Q: What does MACE-MPA-0 (machine-learned potential) give for Y<sub>3</sub>LuB<sub>4</sub> in Cm, No. 8?
A: The volume per atom is 18.3 Å³/atom.

Task: estimate the HSEsol result for Ta5Mn in P4/mmm.
Answer: volume per atom 16.5 Å³/atom

Q: What does rVV10 give for ScSb3Se3Te3 in Pm?
A: The min. optical phonon freq. at Γ (imag. as negative) is 42.89 cm-1.

Q: What does DD-PBE0 give for MgCdZn<sub>2</sub>S<sub>4</sub> in I-42m, No. 121 (+1.5% uniaxial strain along [110])?
A: The calculated bandgap energy is 3.48 eV.

Task: estimate the optPBE-vdW result for hcp cadmium metal.
Answer: volume per atom 23.3 Å³/atom
In experiments on it, the volume is 21.59 Å³/atom (diffraction).

Q: What does hybrid DFT (HSE06) give for Al<sub>4</sub>SiGe<sub>3</sub>P<sub>4</sub> in Cm, No. 8?
A: The volume per atom is 21.2 Å³/atom.

Task: estimate the HISS result for LiZn<sub>2</sub>InSe<sub>4</sub> in I-42m, No. 121.
Answer: incompressibility 51 GPa

Q: What does DFT (r2SCAN) give for IrPd3In4 in P4/mmm?
A: The average DOS within approximately ±0.2 eV of the Fermi level is 0.283 states/eV per atom.

Task: estimate the PET-OMAD-S (machine-learned potential) result for CAS2 (CaAl<sub>2</sub>Si<sub>2</sub>O<sub>8</sub>) in P-3, No. 147 (remark: without LO-TO splitting).
Answer: highest optical phonon frequency at Γ 1146 cm-1

Task: estimate the SOGGA result for PbCd<sub>5</sub>Te<sub>2</sub>S<sub>4</sub> in P1, No. 1 (remark: doubtful).
Answer: hole effective mass (harmonic mean over directions) 0.938 m_e

Task: estimate the DD-RSH-CAM+SOC result for SrVNO2 in Ima2.
Answer: calculated bandgap energy 3.63 eV

Q: What does r2SCAN+rVV10 give for Nb<sub>2</sub>O<sub>2</sub>IBr<sub>3</sub> in P1, No. 1 (+2% uniaxial strain along [010])?
A: The calculated bandgap energy is 1.01 eV.

Q: What does DFT (LDA) give for Li4OBr2 in I4/mmm?
A: The calculated lowest direct bandgap is 5.044 eV.

Q: What does DFT (r2SCAN) give for Ba<sub>3</sub>W<sub>2</sub>O<sub>9</sub> in R-3m, No. 166?
A: The average high-frequency dielectric constant is 4.491, the polarization-averaged long-wavelength refractive index is 2.119 and the refractive index difference n<sub>e</sub> − n<sub>o</sub> is -0.133.

Q: What does vdW-DF3-opt2 give for In<sub>2</sub>B<sub>5</sub>P<sub>3</sub>As<sub>4</sub> in R3m, No. 160 (remark: doubtful: it includes the strain energy of another functional's geometry)?
A: The formation energy per atom is 0.10 eV per atom.

Q: What does GAM give for CuHg2GaTe3S in P1?
A: The ΔH<sub>mix</sub> relative to CuHg<sub>2</sub>GaTe<sub>4</sub> (I-4) and CuHg<sub>2</sub>GaS<sub>4</sub> (I-4) is 16.00 meV atom⁻¹.